| Compound | Space group | System | Functional | Remark | Result | experimental value |
|---|---|---|---|---|---|---|
| NbGeAs | P4/nmm | (100) surface, 8.9 Å film | hybrid DFT (HSE06) | doubtful: it includes the strain energy of another functional's geometry | surface energy 1.71 J m⁻² | - |
| AlCoMn2 | F-43m, cubic | Au_Al center, 1 out of 8 | hybrid DFT (HSE06) | doubtful: the moment doesn't fit the electron count, so bands are partly filled on this k-mesh | calculated E_gap (HOMO-LUMO) 0.000 eV; total magnetization of the cell 65.25 μB; largest local magnetic moment (spin contribution) 3.772 μB | - |
| Mg2Pd3Sb | - | (11-20) film, about 9 Å thick (on the ordered crystal's own axes) | vdW-DF2 | - | average DOS within approximately ±0.2 eV of the Fermi level 0.358 states/eV per atom | - |
| calcium metastannate | R-3, rhombohedral | Cd_Sn center, 1 out of 6 | DFT (r2SCAN) | - | total magnetization of the cell 2 μB; largest local magnetic moment (spin contribution) 0.285 μB | - |
| Ag8Ni | I4/mmm, tetragonal | - | DFT (PBEsol) | without LO-TO splitting | highest Γ-point phonon frequency 176 cm^-1 | - |
| Ga2NP | Cm, monoclinic | (010) surface plane, d_slab = 8.8 Å | DFT (r2SCAN) | doubtful: the cell isn't fully relaxed | electron affinity (EA) 4.22 eV | - |
| Mo4Nb5 | P-3m1, trigonal | - | DFT (r2SCAN) | - | lattice parameter a 4.556 angstrom; length of lattice vector c 8.414 angstrom; density 9.314 g cm⁻³; mean NN distance 2.748 angstrom; shortest interatomic distance 2.734 angstrom | - |
| trirutile-type magnesium ditantalate | - | Zr_Ta center, 1 out of 8 | DFT (r2SCAN) | doubtful | substitution energy 1.28 eV | - |
| Al2Ag5 | R-3m, rhombohedral | (10-11) surface plane, d_slab = 5.0 Å | DFT (r2SCAN) | doubtful: the cells may differ in a second way, such as a distortion that only some of them made, so their differences needn't come from the stated change | average DOS within approximately ±0.2 eV of the Fermi level 0.304 states/eV per atom | - |
| Sn4Fe3 | C2/m, monoclinic | - | DFT (PBEsol) | - | lattice parameter a 12.22 angstrom; b 4.120 angstrom; length of lattice vector c 5.245 angstrom | - |
| RuTa | - | (010) surface slab, thickness ≈ 10 Å, Co substituted for the outermost Ru | mBEEF | - | average DOS within approximately ±0.2 eV of the Fermi level 0.769 states/eV per atom; spin polarisation of the electronic states near the Fermi level -8.08 %; largest local magnetic moment (spin contribution) 1.304 μB | - |
| BaMg2AsBi | Cm, monoclinic | - | DFT (r2SCAN) | - | calculated band-gap energy 0.97 eV | - |
| HfTiNi2Si8 | P1 | - | DFT (r2SCAN) | - | lattice parameter a 3.602 angstrom; b 7.043 angstrom; length of lattice vector c 7.285 angstrom | - |
| CrSc2C2 | C2/m, monoclinic | - | vdW-DF3-opt1 | - | average DOS within approximately ±0.2 eV of the Fermi level 0.651 states/eV per atom | - |
| AgPt4 | I4/m, tetragonal | (100) surface plane, d_slab = 9.4 Å | hybrid DFT (HSE06) | - | WF 5.23 eV | - |
| ZnSr2PAs | - | (100) surface slab, thickness t ≈ 14 Å (ordered-cell indices) | DFT (PBEsol) | - | lattice parameter a 4.194 angstrom; b 9.086 angstrom; mean NN distance 2.577 angstrom; vertical distance between the top and bottom atoms 11.99 angstrom | - |
| Au3Mn | P63/mmc, hexagonal | (0001) surface plane, d_slab = 7.0 Å | PBEsol+SOC | not the ground state | calculated band-gap energy 0.00 eV | - |
| Al2HgSe2Te2 | C2, monoclinic | - | hybrid DFT (HSE06) | - | volume 29.5 Å³ per atom | - |
| wolfram | Im-3m, cubic | - | SevenNet-0 (machine-learned potential) | - | volume 16.2 Å³ per atom | volume 15.85 Å³/atom (diffraction) |
| Ag2Co3 | P3m1, trigonal | - | hybrid DFT (HSE06) | doubtful: the run may have ended in a false, metastable or unconverged electronic or spin state | average DOS within approximately ±0.4 eV of the Fermi level 0.345 states/eV per atom; spin polarisation of the electronic states near the Fermi level -37.82 % | - |
| CrSrF6 | R-3m, rhombohedral | (11-20) surface plane, d_slab = 7.1 Å | MS0 | - | ionisation energy 8.41 eV | - |
| Hg2Cu4Si2Te5S3 | P1, triclinic | - | DFT (r2SCAN) | doubtful | harmonic mean of the directional hole effective masses 0.298 m_0 | - |
| orthorhombic gadolinium orthoaluminate | - | Sn_Al center, 1 out of 8 | DFT (PBEsol) | - | total magnetization of the cell 55 μB; largest local magnetic moment (spin contribution) 6.769 μB | - |
| Mg2ZnTe3 | Cc | I substituting for Te (site 2 of 3), 16.7% I | DFT (PBEsol) | - | lattice parameter a 7.722 angstrom; b 13.45 angstrom; length of lattice vector c 7.891 angstrom; doped-site bond distance d_avg, averaged over the 4 nearest neighbours 3.174 angstrom; lattice volume change on a per-atom basis 1.719 % | - |
| NiPtCo4 | P6/mmm, hexagonal | - | DFT (r2SCAN) | - | lattice parameter a 4.045 angstrom; length of lattice vector c 4.983 angstrom; density 11.51 g cm⁻³; mean NN distance 2.387 angstrom; shortest interatomic distance 2.335 angstrom | - |
| GaInNAs | R3m, rhombohedral | - | DFT (PBEsol) | - | calculated band-gap energy 0.00 eV | - |
| AlWTi2 | Fm-3m, cubic | - | DFT (r2SCAN) | - | lattice parameter a 6.337 angstrom; density 8.001 g cm⁻³; mean NN distance 2.744 angstrom; shortest interatomic distance 2.744 angstrom | - |
| antiperovskite Sr3NBi | - | Si_N center, 1 out of 7 | PBEsol+D3 | - | calculated max. energy gap near EF 0.339 eV; calculated E_gap (HOMO-LUMO) 0.000 eV | undoped Sr3NBi (Pm-3m): band gap 0.89 eV (powder, diffuse reflectance) |
| Al3CuIn3Ge2 | P-62m, hexagonal | - | PBEsol+D3(BJ) | - | volume 18.3 Å³ per atom | - |
| Fe7Ni2 | - | (0001) film, about 7 Å thick ({111} on the underlying cubic axes), with Mn for the outermost Fe | optPBE-vdW | - | net magnetization 2.50 Bohr magnetons per atom | - |
| Ti2Ge | I4/mcm, tetragonal | (101) surface plane, d_slab = 7.8 Å | DFT (PBEsol) | - | average DOS within approximately ±0.2 eV of the Fermi level 0.972 states/eV per atom | - |
| ZrHfS2Se2 | Cm, monoclinic | free-standing 2D crystal, 2L | rVV10 | doubtful | effective mass of electrons 0.49 m_0 | - |